DFT results

TiTa2O7 (space group Cm) by r2SCAN with independent particles and HSE06's gap, at long wavelengths → static birefringence Δn (IPA) 0.056, zero-frequency IPA refractive index n(0) 2.10; vs expt.: TiTa2O7 (alloy, C2/m): refractive index = 2.29 (at 589 nm, spectroscopic ellipsometry)
Hf3W2Ga3H (space group P63/mcm) by r²SCAN → mean atomic volume 15.5 A^3/atom